Simulation summary

SeOH2 [Pca2_1, orthorhombic] | rev-vdW-DF2 (remark: doubtful) | hole mass (harmonic mean over directions) 3.534 m_e
Li4IrO4 [I4/m, tetragonal] | HSE06 (remark: not the ground state) | elastic constant C44 32.06 GPa | largest spin moment on one atom 1.540 μB | Poisson's ratio (Hill average) 0.300 | longitudinal speed of sound in a polycrystal 4.700 km/s | transverse speed of sound in a polycrystal 2.510 km/s | elastic Debye temperature 381.4 K
C10H8 [P21/c], at 1 GPa | PBEsol+D3(BJ) | computed band gap 2.87 eV; vs measured: C10H8 (P21/c) at ambient pressure: band gap = 5.5 eV (upper end of the quoted range of measured gaps)
NdIrInGa4 [P4/mmm, tetragonal] | PBEsol | formation energy -0.57 eV per atom
Cs2MgSi [Cmcm, orthorhombic] | SOGGA | lowest optical phonon at the zone centre (negative if imaginary) 37.44 cm⁻¹
UAsSe [P4/nmm] | PBEsol | magnetic moment 0.75 μB per atom; vs measured: saturation moment per atom = 0.43 μB (4.2 K, spontaneous moment from easy-axis magnetisation)
LiAlSiGeO6 [P2] | GW (G0W0@HSE06) | computed smallest direct gap 8.180 eV
ordered Cd0.8Zn0.2S [I-4m2, tetragonal] | PBEsol | lattice constant a 4.041 Å | lattice constant c 28.91 Å | density 4.752 g/cm³ | mean distance to the nearest neighbour 2.470 Å
Lu2MoWN6 [R3, rhombohedral] | PET-OMat-S (machine-learned potential) | volume 12.3 Å³ per atom
MgPd6In [P4/mmm, tetragonal] | PBEsol (remark: without LO-TO splitting) | highest zone-center phonon 267 cm⁻¹
L21 TiFe2Ga, +1.5% equibiaxial strain in (001), other strain components zero | r2SCAN (remark: doubtful) | mean Fermi velocity 2.410 10⁵ m/s | spin polarisation near the Fermi level -53.50 % | largest spin moment on one atom 2.237 μB | energy relative to the unstrained cell 14.97 meV/atom | mean in-plane stress, positive in tension -8.421 GPa
TaSn2Pt2Se10 [P-3m1, trigonal], +1.6% axial strain in the [1-100] direction | rVV10 | volume 24.3 Å³ per atom
SiP2O6F2 [P-3], -0.75% biaxial strain in the (0001) plane | LDA | computed smallest direct gap 6.860 eV
RbK2P [Pm-3m, cubic] | LDA | computed band gap 0.00 eV
Zn4S3Te [R3m], at 4 GPa | WC | volume 20.1 Å³ per atom
SbSO [I4/mmm, tetragonal], under an applied pressure of 6 GPa | r2SCAN | volume 16.3 Å³ per atom
NiCuAl4 [C2/m, monoclinic] | HSE12s | computed band gap 0.00 eV
SrP3 [C2/m], at 3 GPa | r2SCAN | lattice constant a 9.098 Å | lattice constant b 7.219 Å | lattice constant c 5.604 Å | density 3.549 g/cm³ | mean distance to the nearest neighbour 2.382 Å | shortest distance from Sr to its first shell of neighbours 3.000 Å; vs measured: SrP3 (C2/m): a = 9.199 Å (quoted crystal data, on the paper's own axes)
Ca2CN2H2 [P-3m1, trigonal], fixed Sr2CN2H2 cell | AM05 | bulk modulus 24 GPa
HfWN2 [P-6, hexagonal] | LAK | computed band gap 0.00 eV
MnIr2In4 [R-3m, rhombohedral] | vdW-DF-cx (remark: not the ground state) | density of states within about 0.2 eV of the Fermi level 0.346 states/eV per atom | spin polarisation near the Fermi level -31.50 % | largest spin moment on one atom 3.523 μB
MnFePdNi9 [P4mm, tetragonal] | PET-OMat-S (machine-learned potential) | volume 11.4 Å³ per atom
ordered Hf0.25Zr0.75Si2 [Cm, monoclinic], Imm2 ordering | HSE06 | computed band gap 0.00 eV
rhombohedral cadmium metastannate, -2.4% axial strain in the [1-100] direction | r2SCAN | volume 12.9 Å³ per atom